Simulation summary

According to r2SCAN+rVV10, Mg2Cd2Te3Se (C2) has a κ_ph,a (300 K, r2SCAN BTE) of 3.90 W m-1 K-1, a lattice thermal conductivity along the b axis at room temperature (BTE, r2SCAN) of 4.14 W m-1 K-1, a phonon thermal conductivity along the c axis at room temperature from r2SCAN Boltzmann transport calculations of 3.86 W m-1 K-1, a MFP below which phonons contribute 50% of κ_lat at room temperature (r²SCAN, BTE) of 132.3 nm, an isotope-pure κ_ph at room temperature, averaged over directions (BTE, r2SCAN) of 4.09 W m-1 K-1 and a four-phonon contribution to the total scattering rate of heat-carrying phonons at room temperature (BTE, r2SCAN) of 19.1 %. According to a model fitted to full electron-phonon transport (PBEsol, on bands fitted to HSE06's), MgGa2SiN4 (I-42m) has a highest direction-averaged electron power factor (PF), modelled by a fit to full matrix elements of 12 μW/(cm K²). At the HSE06, on the structure from r2SCAN+rVV10, of the electrons alone, at long wavelengths level, CaSn2O3 (Pnma) shows a Δn (HSE06) of 0.078 and a refractive index n (HSE06) of 2.304. At the r2SCAN level, Ti3ZnN (Cmcm) shows a magnetization M of 0.00 Bohr magnetons per atom. According to r2SCAN, Zr3GaC4 (Pm-3m) has a ρ_calc of 6.40 g/cc, an energy above the convex hull of competing phases of 456 meV per atom, a cohesive energy (E_coh) of 6.60 eV/atom and a total DOS at the Fermi energy of 0.32 per eV per atom. At the HSE06 with spin-orbit coupling where it matters, at 300 K level, β-YPS (C2/m) shows a valence-band DOS effective mass m_d* from HSE06 of 4.28 m₀. According to r2SCAN, Cs6Au3Hg (P2_1/m) has a ρ_calc of 4.77 g/cc, an energy above the convex hull of competing phases of 23 meV per atom, a cohesive energy (E_coh) of 1.74 eV/atom and a total DOS at the Fermi energy of 0.42 per eV per atom. At the r2SCAN+rVV10 level, Tl2ZnSnTe4 (I-42m) shows a V/N of 31.6 Å³/atom. At the HSE06 level, KNaTeO3 (P-3) shows a heat of formation of -1.46 eV/atom. According to r2SCAN, tetragonal yttrium digermanate has a calculated E_gap of 4.60 eV. According to r2SCAN+rVV10, PtSiSb (Pbca) has a κ_ph,a (300 K, r2SCAN BTE) of 21.21 W m-1 K-1, a lattice thermal conductivity along the b axis at room temperature (BTE, r2SCAN) of 16.05 W m-1 K-1, a phonon thermal conductivity along the c axis at room temperature from r2SCAN Boltzmann transport calculations of 12.53 W m-1 K-1, a MFP below which phonons contribute 50% of κ_lat at room temperature (r²SCAN, BTE) of 125.3 nm, an isotope-pure κ_ph at room temperature, averaged over directions (BTE, r2SCAN) of 16.81 W m-1 K-1 and a four-phonon contribution to the total scattering rate of heat-carrying phonons at room temperature (BTE, r2SCAN) of 3.0 %. At the r2SCAN level, Fe2CoGa (F-43m) shows a V/N of 11.7 Å³/atom. As measured, Fe2CoGa (Fm-3m) has a volume of 11.99 Å³/atom (diffraction). At the r2SCAN+rVV10 level, Cs2HgAsBr6 (Fm-3m) shows a heat of formation of -1.12 eV/atom. According to r2SCAN, Li2Ni2N (P4/mmm) has a calculated E_gap of 0.00 eV. At the DD-r2SCANH with spin-orbit coupling level, ordered Ta0.5Nb0.5O2 (I4_1/a) shows an E_g^dir − E_g (DD-r2SCANH) of 0.10 eV. According to r2SCAN, PbZrO4 (P2_1) has a ρ_calc of 7.87 g/cc and a cohesive energy (E_coh) of 5.61 eV/atom.